Calculated properties

| Crystal | Space group | System | Method | Cell volume per atom [Å^3/atom] | experimental value |
|---|---|---|---|---|---|
| orthorhombic NaGd4S5 | Immm | - | r2SCAN | 22 | - |
| DyAuSn | P63mc | - | r2SCAN | 23 | - |
| monoclinic BaSrSiO4 | P21/m | - | r2SCAN | 16 | - |
| tetragonal Sc2Co | I4/mcm | treated as non-magnetic | r2SCAN | 18 | Sc2Co (I4/mcm): volume = 19.04 Å³/atom (diffraction) |